First-principles data

chalcopyrite AgGaSe₂ [I4̄2d, No. 122]; hybrid DFT (HSE06); calculated minimum vertical gap between the valence and conduction bands: 1.40 eV; bandgap calculated with spin–orbit coupling (SOC): 1.35 eV [experiment: band gap 1.8 eV, band gap 1.83 eV (polycrystal, 10 K, photoluminescence)]
Pr₂GaTe [Cmcm, No. 63]; DFT (r2SCAN); density: 6.60 g/cm^3; E_compound − E_competing phases: 22 meV/atom; total DOS at the Fermi energy: 0.53 per eV per atom
rock-salt KCl [Fm-3m]; hybrid DFT (HSE06); calculated bandgap: 6.6 eV [experiment: band gap 8.7 eV (single crystal, direct)]
niter (KNO₃); r²SCAN+rVV10; ΔHf: -1.1 eV per atom [experiment: formation enthalpy -494.63 kJ/mol (298.15 K)]
SmHfF₇ [P2₁, No. 4]; r²SCAN+rVV10; density: 5.45 g/cm^3; E_compound − E_competing phases: 52 meV/atom
Co2Pt3 [I4/mmm]; DFT (r2SCAN); bulk modulus K: 237 GPa
cubic perovskite SrFeO₃ [Pm3̄m, No. 221]; r²SCAN+rVV10; ΔHf: -2.4 eV per atom
UZrC2 [R-3m], (10-17) surface; DFT (LDA); surface energy: 2.4 J/m2
Cu₆₃In [Fm3̄m, No. 225], treated as non-magnetic; DFT (r2SCAN); volume: 12 Å³ per atom
CaPtZn₂(010) slab [Cmcm, No. 63]; DFT (r2SCAN); surface energy: 0.8 J/m2
TiSnO3 [I4/m], (110) surface; DFT (r2SCAN); surface energy: 0.2 J/m2
antiperovskite Ce₃AlN(221) slab; DFT (r2SCAN); surface energy: 1.2 J/m2